Simulation summary

With MS2, we obtain for a (100) slab of Ga3NPAs (Imm2) (7.4 Å film) an electron affinity of 4.7 eV.
Calculations on a (110) slab of InGa2Sb3 (Cmc2_1) (8.6 Å film) with TASK yield an electron affinity of 3.3 eV.
With rVV10, we obtain for a sheet of HfZrSnS6 (R3) (1 layer) an electron affinity of 6.1 eV.
With HSE06@PBE, we obtain for a 2D sheet of γ-InSe (1 layer) an electron affinity of 4.1 eV. As measured, InSe (layered, R3m) has an electron affinity of 4.45 eV (few layers).
With DFT-PBEsol, we obtain for a (110) slab of zircon-type ScVO4 (12.0 Å film) an electron affinity of 5.3 eV.
With DFT-HSE06, we obtain for the (11-20) surface of SrOs2O6 (P-31m) (10.6 Å film) (remark: doubtful: the cells may differ in a second way, such as a distortion that only some of them made, so their differences needn't come from the stated change) an electron affinity of 4.4 eV.
Calculations on a (010) slab of Ga2Ti2O7 (P2_1/c) (9.8 Å film) with HSEsol yield an electron affinity of 4.1 eV.
With HISS, we obtain for a sheet of N2S3Cl2 (remark: doubtful) an electron affinity of 4.1 eV.
With DFT-r2SCAN, we obtain for a (110) slab of zircon-type YbVO4 (7.4 Å film) (remark: doubtful; 4f levels left out) an electron affinity of 4.9 eV.
With HISS+SOC, we obtain for a (100) slab of CsLi2Sb (Pmmn) (14.3 Å film) an electron affinity of 2.1 eV.
Calculations on a 2D sheet of YHBrI with vdW-DF2 (remark: doubtful) yield an electron affinity of 2.9 eV.
With r2SCAN+rVV10, we obtain for a (001) slab of AuCuSeS3 (P2_1/m) (22.9 Å film) an electron affinity of 4.7 eV.
With DFT (LDA), we obtain for a 2D sheet of AuPS2 (Pm) (1 layer) (remark: doubtful) an electron affinity of 4.1 eV.
With r2SCAN+rVV10, we obtain for a (11-20) slab of SrPtPdO6 (P312) (5.2 Å film) an electron affinity of 5.9 eV.
With DFT-r2SCAN, we obtain for a (11-20) slab of KBiSe2 (R3m) (4.2 Å film) an electron affinity of 2.3 eV.
Calculations on a (010) slab of ordered In0.8Al0.2N (Cm) (3.4 Å film) with DFT-r2SCAN (remark: doubtful: the cells may differ in a second way, such as a distortion that only some of them made, so their differences needn't come from the stated change) yield an electron affinity of 3.9 eV.